tetragonal Sr3W2O7 (No. 139), (001) surface
functional: r2SCAN
surface energy: 0.85 J/m²

MgZn2-type ScRe2
functional: r2SCAN
logarithmic mean energy of the phonons that couple in r2SCAN: 16.8 meV
London penetration depth without defects in r2SCAN: 59 nm
coherence length without defects in r2SCAN: 107 nm
spread of the superconducting gap over the Fermi surface in r2SCAN: 71 %
product of λ and the phonons' mean square energy in r2SCAN: 214 meV²
thermodynamic critical field at 0 K: 41 mT

triclinic BiZn4Sb7O16 (No. 1)
functional: r2SCAN+rVV10
theoretical band gap: 2.74 eV

triclinic KBOF3 (No. 2)
functional: r2SCAN+rVV10
volume: 14.1 Å³ per atom

trigonal TeSe (No. 154)
functional: r2SCAN+D4
volume: 31.0 Å³ per atom

trigonal Be5Si3 (No. 156)
functional: PBEsol
shear modulus: 29 GPa
Young's modulus: 77 GPa

marcasite-type OsTe2
functional: r2SCAN
volume: 23.2 Å³ per atom
experimental value: OsTe2 (Pa-3): volume = 21.81 Å³/atom (diffraction)

orthorhombic CsHgScSeS2 (No. 63)
functional: HSEsol
static dielectric constant: 18.3

tetragonal AcCd2Al2 (No. 139)
functional: r2SCAN
shear modulus: 43 GPa
Young's modulus: 106 GPa

monoclinic BS (No. 10)
functional: optB86b-vdW
magnetic moment: 0.00 μB per atom

monoclinic TiVO4 (No. 11), temperature: 300
functional: Boltzmann equation in PET-OMat, on a structure that the potential relaxed and DFT didn't
mean lattice thermal conductivity at 300 K by the Boltzmann equation in a learned potential: 4.12 W/(m K)
lattice thermal conductivity in its best direction at 300 K by the Boltzmann equation in a learned potential: 6.18 W/(m K)
lattice thermal conductivity in its worst direction at 300 K by the Boltzmann equation in a learned potential: 2.71 W/(m K)
ratio of the best direction's lattice thermal conductivity to the worst's at 300 K by the Boltzmann equation in a learned potential: 2.28
mean lattice thermal conductivity with one isotope of each element at 300 K by the Boltzmann equation in a learned potential: 4.12 W/(m K)
mean width of the phonons, as a share of their frequency, at 300 K by the Boltzmann equation in a learned potential: 6.06 %

TaNiB (Pnma)
functional: r2SCAN, with independent particles
film's extinction coefficient k at 365 nm: 2.59
film's refractive index n at 365 nm: 3.01